Calculated properties

| formula | space group | experimental value | method | computed smallest direct gap [eV] |
|---|---|---|---|---|
| boron monoselenide | R-3m, no. 166 | - | GW (G₀W₀@r²SCAN) | 4.359 |
| ordered MgP0.5Sb1.5 | Cmc21, no. 36 | - | r²SCAN | 0.575 |
| CsTl2TaO4 | Cm, no. 8 | - | GGA-PBEsol | 3.301 |
| InS | Pnnm | smallest direct gap 2.58 eV (orthorhombic, single crystal, 10 K, optical absorption) | PBEsol+D3 | 1.660 |